First-principles data

hexagonal Er3CuGeS7 (P6_3, hexagonal)
functional: r2SCAN
effective mass of holes in the a–b plane: 0.91 m_e
c-axis hole mass mh,c: 2.9 m_e

tetragonal CsKPbBr4 (I4mm, tetragonal)
functional: r2SCAN+rVV10 shifted to the HSE06 gap
optical absorption edge at 1 μm⁻¹ (direct transitions only): 2.87 eV
calculated energy difference ΔE (absorption onset minus band gap): 0.00 eV
optical absorption edge at 10 μm⁻¹ (direct transitions only): 3.37 eV
α_direct at λ = 589 nm: 0.00 per μm
ideal solar cell efficiency η (thickness L = 0.5 μm, direct absorption): 6.1 %

monoclinic TlAgTe3 (C2/c, monoclinic)
functional: r2SCAN+rVV10
band center ε_5s − E_VBM of occupied Te states: -11.09 eV
Te 5p electron count per atom (filled states): 4.2
band center ε_5p − E_VBM of occupied Te states: -2.60 eV

monoclinic Rb2(SH)Br (P2_1/m, monoclinic)
functional: r2SCAN + spin-orbit coupling
r2SCAN band gap with spin-orbit coupling: 3.94 eV

monoclinic La6NiOs2Br3 (C2/m, monoclinic)
functional: r2SCAN+rVV10
real relative permittivity (n² − k²) at 633 nm: 8.5
imaginary part of the dielectric constant at a wavelength of 633 nm: 9.4

double perovskite Sr2GdNbO6
functional: r2SCAN
Curie temperature: 0.20 K
magnetic ordering temperature in the mean-field approximation: 0.29 K
Weiss temperature: 0.29 K
energy span of the magnon dispersion: 0.048 meV
quadratic spin-wave dispersion coefficient: 0.086 meV Å²
exchange stiffness constant: 0.00 pJ/m

orthorhombic Ca2Pd4Ga5 (Fmmm, orthorhombic)
functional: r2SCAN
mean Bader atomic volume of calcium: 14.1 Å3
mean Bader atomic volume of palladium: 21.8 Å3
mean Bader atomic volume of gallium: 17.7 Å3

rhombohedral K2CdZr3S8 (R3m, rhombohedral)
functional: HSE06
calculated minimum vertical gap between the valence and conduction bands: 2.20 eV
calculated band gap with SOC: 1.99 eV

RbScSn2F8 (P-1)
functional: r2SCAN shifted to the HSE06 gap
optical absorption edge at 1 μm⁻¹ (direct transitions only): 4.43 eV
calculated energy difference ΔE (absorption onset minus band gap): 0.35 eV
optical absorption edge at 10 μm⁻¹ (direct transitions only): 4.46 eV
α_direct at λ = 589 nm: 0.00 per μm
ideal solar cell efficiency η (thickness L = 0.5 μm, direct absorption): 0.0 %

trigonal BaVTeO6 (P-31c, trigonal)
functional: r2SCAN
bulk elastic modulus: 98 GPa

tetragonal Mn2Pt9Au (P4/mmm, tetragonal)
functional: r2SCAN
ΔHf: -0.33 eV/atom

tetragonal ordered BiOI0.5Cl0.5 (P4mm, tetragonal)
functional: r2SCAN+rVV10
electric field gradient Vzz at O: 0.98 ×10²¹ V/m²
quadrupole asymmetry parameter for oxygen: 0.56
absolute value of the nuclear quadrupole coupling constant of oxygen: 0.609 MHz
highest ν_NQR(O): 0.173 MHz
electric field gradient Vzz at I: 3.15 ×10²¹ V/m²
quadrupole asymmetry parameter for iodine: 0.00

cubic Tl4MnPu3O12 (Im-3m, cubic)
functional: r2SCAN
μ_Mn: 4.20 μ_B
μ_Pu: 2.16 μ_B

orthorhombic Cs2KAlBi2 (Ibam, orthorhombic)
functional: r2SCAN shifted to the HSE06 gap + spin-orbit coupling
refractive index at 589 nm for light polarized along a: 3.13
RI at 589 nm (along b): 3.08
real part of the refractive index for E ∥ c at 589 nm: 3.69

orthorhombic SrPd2Sn4 (Pnma, orthorhombic)
functional: r2SCAN
resistivity–mean free path product along the worst axis: 31.1 ×10⁻¹⁶ Ω m²

triclinic C22H28Cd3N2O14P2 (P-1, triclinic)
functional: r2SCAN+rVV10
average volume per atom: 8.9 Å³/atom

hexagonal Sc5Pb3 (P6_3/mcm, hexagonal)
functional: r2SCAN
average volume per atom: 24.2 Å³/atom
measured: volume 23.90 Å³/atom (diffraction)

Rb2PbPdF6 (Fm-3m)
functional: r2SCAN
largest spin magnetic moment in an atom-centered sphere: 1.37 μ_B

trigonal SrLa2Mn3O9 (P-3c1, trigonal)
functional: HSE06
calculated energy gap: 0.00 eV

trigonal Cs3YTa2O8 (P-3m1, trigonal)
functional: HSE06
calculated minimum vertical gap between the valence and conduction bands: 6.15 eV
calculated band gap with SOC: 6.03 eV
calculated min. direct gap (incl. SOC): 6.12 eV

orthorhombic Sc2AgZn3 (Pmm2, orthorhombic)
functional: r2SCAN
mean Bader atomic volume of scandium: 12.0 Å3
mean Bader atomic volume of silver: 23.3 Å3
mean Bader atomic volume of zinc: 19.6 Å3

KAl2(PO4)2F·4H2O (Pba2)
functional: r2SCAN+rVV10
single-crystal elastic constant C44: 32.3 GPa
single-crystal elastic constant C55: 34.1 GPa
single-crystal elastic constant C66: 56.5 GPa

tetragonal La2MgCoSn (P4/mmm, tetragonal)
functional: r2SCAN
minimum Mg–Co interatomic distance: 2.51 angstrom
minimum La–Co interatomic distance: 2.57 angstrom
minimum La–Sn interatomic distance: 3.60 angstrom

hexagonal V2AsN (P6_3/mmc, hexagonal)
functional: r2SCAN
ΔHf: -0.86 eV/atom